First-principles data

When NiRuSi4 in #123 is calculated with r2SCAN, the E_f is -0.35 eV per atom.
We ran PBE+D3(BJ) on AlInSe3 in #8 and found that its E_f is -0.62 eV per atom.
When TiSn2SiO8 in P-1 is calculated with MS2 (remark: doubtful: it includes the strain energy of another functional's geometry), the E_f is -2.26 eV per atom.
We ran SevenNet-0 (machine-learned potential) on Sc2Y3BN6 in #8 and found that its E_f is -1.40 eV per atom.
We ran SCAN on SnZnN2 in #160 (remark: doubtful: it includes the strain energy of another functional's geometry) and found that its E_f is 0.07 eV per atom.
We ran PBEsol on Sn3TeSe3S2 in #146 and found that its E_f is -0.32 eV per atom.
When Pb2ZrTiO6 in P4/mmm is calculated with PBEsol, the E_f is -2.43 eV per atom.
We ran LAK on FeRu in #221 (remark: doubtful: it includes the strain energy of another functional's geometry) and found that its E_f is 0.01 eV per atom.
We ran LDA on Ge2BiSb3Te8 in Pm (remark: doubtful: it includes the strain energy of another functional's geometry) and found that its E_f is 0.00 eV per atom.
When RbAuTe2 in P63/mmc is calculated with MACE-MPA-0 (machine-learned potential), the E_f is -0.29 eV per atom.
We ran PBEsol on TiHf3O8 in #21 and found that its E_f is -3.54 eV per atom.
We ran PBE+D3(BJ) on GaInSe2 in #187 and found that its E_f is -0.50 eV per atom.
In the lab, GaN (P63mc) shows a formation enthalpy of -160 kJ/mol (298 K, thermochemical tables). When zinc-blende GaN in F-43m is calculated with optB88-vdW, the E_f is -0.75 eV per atom.
We ran PET-MAD-S 1.6 (machine-learned potential) on AgHf2 in #139 and found that its E_f is -0.10 eV per atom.
When Co4WAl in #216 is calculated with PBEsol, the E_f is -0.10 eV per atom.
Measurements on Cu3SbS4 (I-42m) find a formation enthalpy of -248 kJ/mol (powder, 298 K, EMF). When Cu3SbS4 in #217 is calculated with PET-MAD-S 1.6 (machine-learned potential), the E_f is 0.21 eV per atom.
We ran r2SCAN on AlB2N3 in P3m1 (remark: doubtful: it includes the strain energy of another functional's geometry) and found that its E_f is -1.06 eV per atom.
When Hf2ZrNb2N5 in I4mm is calculated with PBE, the E_f is -1.47 eV per atom.
Measurements on AlCo (cubic, Pm-3m) find a formation enthalpy of -110.5 kJ/mol (298 K). We ran PBE on AlCo in #187 and found that its E_f is -0.34 eV per atom.
We ran PBEsol on Mg3Se2Te in #156 and found that its E_f is -1.06 eV per atom.
When Al3Nb3C5 in #194 is calculated with r2SCAN, the E_f is -0.43 eV per atom.
When Sn2Ge3SSe4 in #8 is calculated with r2SCAN, the E_f is -0.24 eV per atom.
We ran BLYP on Zr3Si3P8 in #174 (remark: doubtful: it includes the strain energy of another functional's geometry) and found that its E_f is -0.11 eV per atom.
We ran SevenNet-0+D3(BJ) (machine-learned potential) on Li6LaYSb4 in P2/m and found that its E_f is -0.90 eV per atom.